Calculations on tetragonal TlInSe₂ with DFT (r2SCAN) yield an incompressibility of 27 GPa. Calculations on CeCo3B2 in P6/mmm with r2SCAN+D3 yield a total magnetic moment per atom of 0.00 Bohr magnetons per atom. With PBE+D3, we obtain for monoclinic cesium cadmium indium telluride CsCdInTe₃ in C2/c an E_form of -0.59 eV atom⁻¹. With r2SCAN+D4, we obtain for cubic RbBH₄ in F4̄3m an elastic modulus C33 of 37.3 GPa, an elastic modulus C44 of 5.9 GPa and an elastic modulus C66 of 5.9 GPa. When NiAl (Pm-3m) is measured, the shear modulus is 76 GPa, the Young's modulus is 206 GPa (B2), the Poisson's ratio is 0.31 (single crystal, aggregate average of measured single-crystal constants), the C11 is 199 GPa and the C12 is 143 GPa (B2, single crystal, 298 K). With LAK, we obtain for B2 NiAl in Pm-3m an orientation-averaged shear modulus G of 78.3 GPa, a Young's modulus (isotropic average) of 203 GPa, an isotropic Poisson ratio ν of 0.298, an elastic modulus C11 of 215 GPa, an elastic modulus C12 of 144 GPa and an elastic modulus C13 of 144 GPa. With DFT-PBE, we obtain for K2Te in Fm-3m an E_form of -1.04 eV atom⁻¹. With r2SCAN0, we obtain for monoclinic Ni-Sn compound Ni₃Sn₄ in C2/m an elastic modulus C33 of 201 GPa, an elastic modulus C44 of 84.0 GPa and an elastic modulus C66 of 49.7 GPa. Measurements on Ga4SnS7 (Pc) find a = 7.269, b = 6.361, c = 12.408 Å (293 K, X-ray diffraction, on the paper's own axes). Calculations on monoclinic gallium tin sulfide Ga₄SnS₇ in Pc with rVV10 yield a lattice parameter a of 7.369 angstrom, a cell length b of 6.430 angstrom, a c-axis lattice parameter of 12.590 angstrom and a β of 106.78 degrees. As measured, PbS (Fm-3m) has a C44 of 23 GPa (300 K). Calculations on galena (PbS) in Fm-3m with r2SCAN+D3 yield an elastic modulus C33 of 148 GPa, an elastic modulus C44 of 20.4 GPa and an elastic modulus C66 of 20.4 GPa. Measurements on Ti5Si3 (P63/mcm) find a bulk modulus of 140 GPa (single crystal, Hill average of elastic constants measured by resonance). Calculations on D88 Ti₅Si₃ with revPBE yield an incompressibility of 134 GPa. Experiment gives Mg2Cu (Fddd) a formation enthalpy of -6.95 kcal/mol (298 K). With vdW-DF-cx, we obtain for orthorhombic Mg-Cu compound Mg₂Cu in Fddd an E_form of -0.09 eV atom⁻¹. Measurements on ZrAl3 (I4/mmm) find a formation enthalpy of -206.4 kJ/mol (D023 tetragonal (tI16), 298 K, solution calorimetry in liquid Al). Calculations on D023 ZrAl₃ with DFT-PBE yield an E_form of -0.49 eV atom⁻¹. With HISS, we obtain for monoclinic bismuth cadmium sulfide Bi₂CdS₄ in C2/m (structure from r2SCAN with the rVV10 vdW correction) a computed smallest direct gap of 2.42 eV. Experimentally, Co2FeGa (Fm-3m) has a volume of 11.80 Å³/atom (diffraction). With revPBE+D3, we obtain for Co2FeGa in Fm-3m a cell volume per atom of 11.3 Å3/atom. As measured, Ni3S4 (Fd-3m) has a = 9.48 Å. Calculations on Ni3S4 in Fd-3m with B3LYP yield a lattice parameter a of 9.760 angstrom. Experiment gives Li2SO4·H2O (P21) a volume of 10.33 Å³/atom (diffraction). With hybrid DFT (HSE06), we obtain for monoclinic Li₂SO₄·H₂O in P2₁ a cell volume per atom of 10.5 Å3/atom.